Calculated properties

SrRhGe₂Si [I4mm, tetragonal]
functional: HSEsol
computed electronic band gap: 0.00 eV

SrRuCuSi2 [I-4m2]
functional: PET-OMat-S (machine-learned potential)
C44: 68.16 GPa
ν (Hill average): 0.236
polycrystalline longitudinal elastic wave velocity vl: 5.021 km s⁻¹
transverse sound velocity vt of the polycrystalline aggregate: 2.952 km s⁻¹
Debye temperature (elastic): 372.3 K

perovskite KZnF₃ [Pm3̄m, cubic], -1.5% equibiaxial strain in (001)
functional: DFT-r2SCAN
elastic strain energy: 3.663 meV atom⁻¹
mean in-plane stress (negative in compression): -2.765 GPa

K2NiF4-type Ba₂ZrO₄, 12 GPa
functional: r2SCAN+D3(BJ)
min. optical phonon freq. at Γ (imag. as negative): 105.4 cm-1
one-third of the trace of the high-frequency dielectric tensor: 4.247
mean long-wavelength refractive index: 2.061
birefringence (ne − no): 0.047

RbRhS₂ [P3̄m1, trigonal]
functional: PET-OMAD-S (machine-learned potential)
C44: 30.41 GPa
ν (Hill average): 0.281
polycrystalline longitudinal elastic wave velocity vl: 4.833 km s⁻¹
transverse sound velocity vt of the polycrystalline aggregate: 2.665 km s⁻¹
Debye temperature (elastic): 321.7 K

Mg₂Sc [Fd3̄m, cubic]
functional: DFT-r2SCAN
remark: without LO-TO splitting
highest Γ-point phonon frequency: 398 cm-1

TiAu₂Al [Fm3̄m, cubic]
functional: DFT-r2SCAN
formation energy per atom: -0.47 eV atom⁻¹

C15 ZrCr₂
functional: DFT-r2SCAN
DOS within ~0.2 eV of EF: 0.615 states/eV per atom
Hill-averaged shear modulus GH: 51.33 GPa
E_Hill: 141.4 GPa
C11: 254.5 GPa
C12: 161.1 GPa
C44: 54.65 GPa

NaHSe [R3m, rhombohedral]
functional: DFT-HSE06
computed direct gap Eg,dir: 3.525 eV

AgBrCl [P2₁/m, monoclinic], uniaxial [010] strain of +1%
functional: HSE06+D3(BJ)
min. optical phonon freq. at Γ (imag. as negative): 28.83 cm-1

ordered Ta₀.₅Nb₀.₅ [Cmme, orthorhombic]
functional: MS-PBEl
formation energy per atom: 0.00 eV atom⁻¹

ScSbSe3 [P21/m]
functional: GLLB-SC
directionally averaged hole effective mass (harmonic mean): 0.469 m_0

BaRuFeO₆ [P312, trigonal]
functional: PBEsol+SOC
remark: doubtful
DOS within ~0.2 eV of EF: 0.445 states/eV per atom
largest atomic spin magnetic moment: 1.690 Bohr magnetons
magnitude of the largest atomic orbital magnetic moment: 0.038 Bohr magnetons

Na₅F₄Br [I4/m, tetragonal]
functional: DFT-r2SCAN
cell volume per atom: 15.3 Å3/atom

Mg₂AgAlSe₄ [I4̄2m, tetragonal]
functional: PET-OMAD-S (machine-learned potential)
remark: without LO-TO splitting
highest Γ-point phonon frequency: 344 cm-1

Sr2PbS3 [P-3m1]
functional: DFT-PBEsol
remark: without LO-TO splitting
highest Γ-point phonon frequency: 255 cm-1

RbZnAs [P6₃/mmc, hexagonal]
functional: PET-OMat-S (machine-learned potential)
min. optical phonon freq. at Γ (imag. as negative): 41.41 cm-1

SrBaMgPAs [Cmc21]
functional: DFT-r2SCAN
directionally averaged hole effective mass (harmonic mean): 0.517 m_0
largest normal-mode wavenumber at the simulation cell's Brillouin-zone center: 289.7 cm-1

RuPtAl₂ [P4/mmm, tetragonal]
functional: optPBE-vdW
cell volume per atom: 14.0 Å3/atom

Ag₂CdSe₄ [I4₁/a, tetragonal], 6 GPa
functional: MACE-MPA-0 (machine-learned potential)
cell volume per atom: 21.6 Å3/atom

D03 Fe₃Ge, +2% equibiaxial strain in (110)
functional: MACE-MPA-0 (machine-learned potential)
elastic strain energy: 9.410 meV atom⁻¹
mean in-plane stress (negative in compression): 6.003 GPa

In₅Ga₂Sb₇ [R3m, rhombohedral]
functional: DFT-PBEsol
computed electronic band gap: 0.00 eV

GeSi2 [I41/amd], +1.6% biaxial strain in the (001) plane
functional: PET-OMat-S (machine-learned potential)
elastic strain energy: 4.823 meV atom⁻¹
mean in-plane stress (negative in compression): 2.233 GPa

CoMnO₃ [R3, rhombohedral], same cell size and shape as CoNbO₃
functional: DFT-PBEsol
magnetic moment per atom: 0.60 Bohr magnetons per atom
observed: unstrained CoMnO3 (ilmenite, R-3): saturation moment per atom 0.144 μB (extrapolated to 0 K and infinite field)

AuPd₂In [P4/mmm, tetragonal]
functional: DFT-r2SCAN
Debye temperature (elastic): 275.3 K

MgLaNi2P2 [P-3m1], -0.5% biaxial strain in the (11-20) plane
functional: MACE-MPA-0 (machine-learned potential)
remark: without LO-TO splitting
highest Γ-point phonon frequency: 302 cm-1

CaAuSi [P4/nmm, tetragonal]
functional: DFT (LDA)
DOS within ~0.2 eV of EF: 0.543 states/eV per atom

NbAuLi [Cmme], at 12 GPa
functional: HISS
cell volume per atom: 14.5 Å3/atom

Pt₃Ni₂In [P4/mmm, tetragonal], same cell size and shape as Pt₃Ni₂Au
functional: PBEsol+SOC
DOS within ~0.2 eV of EF: 1.127 states/eV per atom
largest atomic spin magnetic moment: 0.561 Bohr magnetons
magnitude of the largest atomic orbital magnetic moment: 0.073 Bohr magnetons

TiTa₂Mo₃ [Cmm2, orthorhombic]
functional: DFT-r2SCAN
cell volume per atom: 16.5 Å3/atom

NaInSe₂ [R3̄m, rhombohedral]
functional: PET-MAD-S 1.6 (machine-learned potential)
cell volume per atom: 24.0 Å3/atom
observed: volume 23.79 Å³/atom (diffraction)

NaCdI3 [C2/m], on the lattice of AgCdI3
functional: rVV10
mean nearest-neighbour (NN) spacing: 2.939 Å
average distance from the Na site to its 4 nearest neighbors: 2.978 Å